monoclinic ordered Sc0.8In0.2N [C2/m, no. 12] / DFT (PBE) / orientationally averaged effective hole mass (harmonic average): 0.509 m₀
hexagonal ordered Sn0.5Ge0.5 [P6_3mc, no. 186], under uniaxial strain of +1.6% in the [11-20] direction / DFT (PBE) / length of lattice vector a: 4.389 angstrom / c lattice constant: 7.180 angstrom / calculated density: 5.251 g/cm^3 / avg. NN distance r_NN: 2.689 angstrom / shortest bond length from Ge to its first coordination sphere: 2.689 angstrom / longest Ge–neighbour distance in the first coordination sphere: 2.703 angstrom
orthorhombic titanium orthosilicate [F222, no. 22], lattice parameters set to SnSiO4 values / DFT (PBE) / avg. NN distance r_NN: 1.710 angstrom / mean distance d_avg of the 4 nearest atoms from the Ti site: 1.835 angstrom
trigonal C1 Mo2 Nb2 O3 [P3m1, no. 156], lattice parameters set to Nb2Mo2CN3 values / SCAN / near-Fermi-level density of states (DOS, window half-width ≈ 0.2 eV): 0.522 states/eV per atom
rhombohedral ordered Mg3P1.5As0.5 [R-3m, no. 166] / DFT (PBEsol) / electron effective mass m*: 0.29 m₀
RbKCoF4 [P-1] / PBE+U / ΔE_f: -2.8 eV atom⁻¹
tetragonal Bi1 K1 La1 [I4/mmm, no. 139], shear strain of +6.75% between the [001] and [100] directions / DFT (PBE) / avg. NN distance r_NN: 3.508 angstrom / shortest bond length from Bi to its first coordination sphere: 3.382 angstrom / longest Bi–neighbour distance in the first coordination sphere: 3.948 angstrom
orthorhombic Bi1 Cu1 S3 Sr1 [Cmcm, no. 63] / DFT (PBEsol) (remark: doubtful) / electron effective mass m*: 0.39 m₀
cubic thallium(I) chloride [F-43m, no. 216] / DFT (PBE) / static k value: 7; vs experiment: TlCl (Pm-3m): static permittivity = 31.9 (dielectric measurement at 2 MHz)
rhombohedral Al1 Bi2 O6 Sc1 [R3, no. 146] / hybrid DFT (HSE06) / theoretical E_g^dir: 4.538 eV
4H-SiC [P63mc], at 10 GPa / DFT (PBEsol) / volume: 10 Å³/atom; vs experiment: SiC (24-layer polytype, R3m) at ambient pressure: volume = 10.37 Å³/atom (diffraction)
cubic Cd1 Cu1 [Pm-3m, no. 221], (001) biaxial strain, ε = +1% / PET-OMat-S (machine-learned potential) / volume: 16 Å³/atom
rhodochrosite (manganese carbonate), shear strain of +4.5% between the [0001] and [11-20] directions / SevenNet-0 (machine-learned potential) (remark: not the ground state) / E_strain: 2.045 meV per atom / tangential stress: 1.355 GPa
trigonal Pb4 S1 Se2 Te1 [P3m1, no. 156] / DFT (PBEsol) / frequency of the lowest Γ-point optical mode (negative values denote imaginary frequencies): 21.56 1/cm
rock-salt cadmium sulphide / DFT (PBEsol) / volume: 20 Å³/atom; vs experiment: CdS (F-43m): volume = 24.81 Å³/atom (diffraction)
rhombohedral Lu2 Zn17 [R-3m, no. 166], +2.4% biaxial strain in (0001), no Poisson relaxation / DFT (PBEsol) / avg. NN distance r_NN: 2.594 angstrom / shortest bond length from Zn to its first coordination sphere: 2.535 angstrom / longest Zn–neighbour distance in the first coordination sphere: 3.158 angstrom
tetragonal Fe3 Mn1 [P4/mmm, no. 123] / DFT (PBE) / near-Fermi-level density of states (DOS, window half-width ≈ 0.2 eV): 0.989 states/eV per atom / average v_F: 2.508 10⁵ m/s / spin polarisation in the vicinity of the Fermi level: 41.57 % / largest single-site spin moment (m_max): 2.348 μB / structural energy difference relative to the P2/m form: -9.48 meV per atom
Sn2CGe [P-4m2], at 4 GPa / DFT (r2SCAN) / frequency of the lowest Γ-point optical mode (negative values denote imaginary frequencies): 73.33 1/cm
TaNb3Se8 [P2/m], on the lattice of TaNb3S8 / PBE+D3(BJ) / avg. NN distance r_NN: 2.561 angstrom / mean distance d_avg of the 3 nearest atoms from the Se site: 2.562 angstrom
tetragonal Au1 Lu1 S1 Se1 [I4_1md, no. 109] / DFT (PBE) / ΔE_f: -1.0 eV atom⁻¹
CdCl2, sheet, +1.6% biaxial strain in its plane / DFT (PBE) / E_strain: 2.654 meV per atom / average in-plane stress (tensile positive): 0.584 N/m
cubic In4 Mg1 O8 Zn1 [F-43m, no. 216] / PW91 / ΔE_f: -1.7 eV atom⁻¹
InGaO3 [R-3], -2% biaxial strain in the (0001) plane / SevenNet-l3i5+D3(BJ) (machine-learned potential) / frequency of the lowest Γ-point optical mode (negative values denote imaginary frequencies): 133.2 1/cm
La2FeZrS6 [Fm-3m], on the lattice of La2FeTiS6 / HSEsol / theoretical E_g^dir: 1.230 eV